| Crystal | Space group | System | Functional | Remark | Result | expt. |
|---|---|---|---|---|---|---|
| tetragonal lead hafnium oxide | P4mm, #99 | pressurized to 4 GPa | DFT (PBEsol) | - | average volume per atom 13.7 Å3/atom | PbHfO3 (Pbam) at ambient pressure: volume 13.97 Å³/atom (diffraction) |
| TiVSi4 | Amm2 | - | DFT (PBE) | - | near-Fermi-level density of states (DOS, window half-width ≈ 0.2 eV) 0.532 states/eV per atom | - |
| monoclinic Cu3AgRh2 | Pm, #6 | - | DFT (r2SCAN) | doubtful: it includes the strain energy of another functional's geometry | enthalpy of formation 0.10 eV per atom | - |
| Ti7C3N4 | R3m | +1.5% biaxial strain in the (11-20) plane | vdW-DF-C09 | - | near-Fermi-level density of states (DOS, window half-width ≈ 0.4 eV) 0.326 states/eV per atom | - |
| rhombohedral Cd7S4Se3 | R3m, #160 | - | PET-OMAD-S+D3(BJ) (machine-learned potential) | without LO-TO splitting | highest-frequency Γ mode without LO–TO splitting 300 cm⁻¹ | - |
| tetragonal TiHfPb2O6 | P4mm, #99 | - | LDA+U | - | average volume per atom 12.9 Å3/atom | - |
| trigonal Al6P5N | P31m, #157 | - | PET-OMAD-S (machine-learned potential) | - | enthalpy of formation -0.65 eV per atom | - |
| trigonal VTiCN | P3m1, #156 | in the unit cell of TiNbCN | DFT (PBEsol) | - | c-axis Drude plasma frequency 2.623 eV; (ρλ)_avg over directions 11.63 10⁻¹⁶ Ω m²; ρλ figure of merit for basal-plane transport 10.12 10⁻¹⁶ Ω m²; ρλ along the c-axis 16.56 10⁻¹⁶ Ω m² | - |
| trigonal VTa2C3 | P-3m1, #164 | - | MS2 | - | near-Fermi-level density of states (DOS, window half-width ≈ 0.2 eV) 0.402 states/eV per atom | - |
| monoclinic lanthanum yttriate | C2/m, #12 | - | DFT (PBEsol) | doubtful | CBM effective mass 1.31 m₀ | - |
| Gd2TiAlO6 | Fm-3m | - | DFT (PBEsol) | - | enthalpy of formation -3.27 eV per atom | - |
| 3C-SiC | F-43m | +3.6% uniaxial strain along [110], other dimensions held | PBEsol+D3(BJ) | - | E_strain 19.96 meV/atom; longitudinal stress in uniaxial tension (+) or compression (−) 16.70 GPa | - |
| trigonal W2Ta2Se5Te3 | P3m1, #156 | (0001) biaxial strain, ε = +1.5% | rev-vdW-DF2 | - | perpendicular strain ε⊥ along the (0001) normal -0.616 % | - |
| InGa2Sb2As | Imm2 | - | DFT (PBE) | - | enthalpy of formation -0.20 eV per atom | - |
| cubic trivanadium silicide | - | - | DFT (PBEsol) | - | near-Fermi-level density of states (DOS, window half-width ≈ 0.2 eV) 1.511 states/eV per atom | - |
| trigonal AlInSb2 | P3m1, #156 | - | DFT (PBEsol) | - | bulk modulus K 48 GPa | - |
| monoclinic Hf2W2SeSTe6 | Pm, #6 | - | rev-vdW-DF2 | - | enthalpy of formation -0.47 eV per atom | - |
| PbGeCSe | P3m1 | - | PET-OMAD-S (machine-learned potential) | doubtful: it includes the strain energy of another functional's geometry | enthalpy of formation 0.38 eV per atom | - |
| Hg5S3Te2 | I-4m2 | - | PBEsol+D3(BJ) | - | calculated energy gap 0.00 eV | - |
| rhombohedral GaAgSTe | R3m, #160 | - | DFT (PBEsol) | - | enthalpy of formation -0.19 eV per atom | - |
| trigonal CaMg2PBi | P3m1, #156 | (11-20) biaxial strain, ε = +2.4% | DFT (PBEsol) | - | a-axis lattice constant 4.533 Å; lattice constant c 7.429 Å; ρ 4.214 g/cm^3; mean nearest-neighbour (NN) spacing 2.768 Å; distance from magnesium to the closest atom in its first coordination shell 2.633 Å; longest Mg–X distance (X = first-shell neighbor) 2.836 Å | - |
| tetragonal InScLu2N4 | I-4m2, #119 | - | DFT (PBEsol) | - | harmonic mean of the directional hole effective masses 0.342 m₀; polycrystalline shear modulus in the Voigt-Reuss-Hill approximation 129.6 GPa; Hill-averaged Young's modulus 315.9 GPa; second-order elastic constant C11 354.2 GPa; second-order elastic constant C12 96.19 GPa | - |
| rock-salt SnSb | Fm-3m | +1% uniaxial strain along [001], other dimensions held | DFT (r2SCAN) | - | near-Fermi-level density of states (DOS, window half-width ≈ 0.2 eV) 0.397 states/eV per atom; average electron speed at the Fermi level 14.25 10⁵ m/s; E_strain 1.056 meV/atom; longitudinal stress in uniaxial tension (+) or compression (−) 1.235 GPa | - |
| tetragonal dibarium stannate | I4/mmm, #139 | - | CHGNet 0.3.0 (machine-learned potential) | - | average volume per atom 17.1 Å3/atom | volume 16.17 Å³/atom (diffraction) |
| Ni6MgAlC2 | P4/mmm | at 10 GPa | DFT (PBE) | - | a-axis lattice constant 3.731 Å; lattice constant c 7.490 Å; ρ 6.808 g/cm^3; mean nearest-neighbour (NN) spacing 2.010 Å; distance from aluminum to the closest atom in its first coordination shell 2.550 Å; longest Al–X distance (X = first-shell neighbor) 2.638 Å | - |
| 1T-TiSe2 | P-3m1 | at 6 GPa | r²SCAN+D3(BJ) | - | lowest zone-center optical phonon frequency (negative if imaginary) 156.0 cm⁻¹ | - |
| Sr2ZrTiO6 | P4mm | at 6 GPa | DFT (PBEsol) | - | average volume per atom 12.6 Å3/atom | - |
| monoclinic Zn3HgCdTe5 | Cm, #8 | ordering with Cm symmetry, 33% of pairs unlike | PET-OMAD-S (machine-learned potential) | - | average volume per atom 30.4 Å3/atom | - |
| hexagonal VSSe | P-6m2, #187 | - | DFT (PBE) | - | net magnetic moment μ 0.25 Bohr magnetons per atom | - |
| tetragonal Ge2ZrTiO6 | P4mm, #99 | - | SevenNet-l3i5 (machine-learned potential) | - | lowest zone-center optical phonon frequency (negative if imaginary) -159.7 cm⁻¹ | - |
| rhombohedral Ta3Se8 | R-3, #148 | - | DFT (PBEsol) | - | average volume per atom 23.3 Å3/atom | - |
| rock-salt magnesium selenide | - | - | MACE-MPA-0 (machine-learned potential) | without LO-TO splitting | highest-frequency Γ mode without LO–TO splitting 173 cm⁻¹ | - |